First-principles data

MgCdSnGeO₆ [#146], uniaxial [11̄00] strain of -2% by PET-MAD-S 1.6 (machine-learned potential) => volume 10.8 Å³/atom
VRhCd₂ [#225] by PBE (remark: doubtful) => volume 16.9 Å³/atom
LiZnC₁₂ [#191] by PBE => volume 13.5 Å³/atom
matlockite (PbFCl) [#129], at p = 4 GPa by PET-OMAD-S (machine-learned potential) => volume 18.6 Å³/atom [measured: PbFCl (P4/nmm) at ambient pressure: volume = 20.31 Å³/atom (diffraction)]
InTe [R3m] by PBE+D3(BJ) => volume 35.2 Å³/atom [measured: InTe (Fm-3m): volume = 29.22 Å³/atom (diffraction)]
Pb₂ZrTaO₆ [#123], (001) plane strained biaxially by -1.5% by r2SCAN => volume 13.6 Å³/atom
CoNiSi₄ [#166], uniaxial [0001] strain of +3% by PET-OMat-S (machine-learned potential) => volume 13.1 Å³/atom
CoNi₄Si₁₀ [#166] by GFN1-xTB (tight binding) => volume 14.6 Å³/atom
lithium metaniobate (LiNbO₃) [#9], at p = 12 GPa by PBEsol => volume 9.7 Å³/atom [measured: LiNbO3 (R3c) at ambient pressure: volume = 10.61 Å³/atom (293 K, diffraction)]
CdZnS2 [R3m] by PBEsol => volume 21.9 Å³/atom
TaNiSi [#216] by MACE-MPA-0 (machine-learned potential) => volume 14.9 Å³/atom
PbCdTe₂ [#160] by revPBE => volume 43.6 Å³/atom
Au₃Cu₅Sn₈ [#6], uniaxial [001] strain of +3% by PET-OMat-S (machine-learned potential) => volume 21.3 Å³/atom
Ge₂Ga₂Te₅ [#164] by PBEsol => volume 26.0 Å³/atom
GeSb₂S₄ [#160] by LDA => volume 21.5 Å³/atom
NiIr2Sn2 [I41/amd] by PBE => volume 17.6 Å³/atom